Calculated properties

1. Ag2MoI4O14 in C2/c: r²SCAN+D3 volume 14 Å³/atom; vs lab value: volume = 14.80 Å³/atom (293 K, diffraction)
2. FeGe2 in I4/mcm: r²SCAN+D4 volume 14 Å³/atom
3. Lu5Si3 in P63/mcm: rev-vdW-DF2 volume 22 Å³/atom; vs lab value: volume = 22.35 Å³/atom (diffraction)
4. Fe2SiO4 olivine: revPBE+D3 (remark: D3 may have made this false) volume 11 Å³/atom; vs lab value: volume = 11.01 Å³/atom (diffraction)
5. Ca12Al14O33 in I-4: RPBE volume 15 Å³/atom
6. zinc-blende HgSe in F-43m: GGA-PBEsol volume 29 Å³/atom; vs lab value: volume = 27.98 Å³/atom (diffraction)
7. 1T-ZrSe2 in P-3m1: r²SCAN-L volume 27 Å³/atom
8. paratellurite (TeO2): SCAN volume 15 Å³/atom; vs lab value: volume = 14.70 Å³/atom (diffraction)
9. alamosite (PbSiO3): revTPSS volume 15 Å³/atom; vs lab value: volume = 14.93 Å³/atom (diffraction)
10. ottemannite Sn2S3 in Pnma: PET-OMat (a learned potential that was trained on PBE), at its own relaxed structure and not DFT's volume 25 Å³/atom; vs lab value: volume = 23.28 Å³/atom (diffraction)
11. Cu3Au-type ScPt3: revPBE volume 16 Å³/atom; vs lab value: volume = 15.50 Å³/atom (diffraction)
12. Ba3V4O13 in C2/c: PBE+U (remark: it relaxed far from the starting structure) volume 18 Å³/atom; vs lab value: volume = 16.68 Å³/atom (diffraction)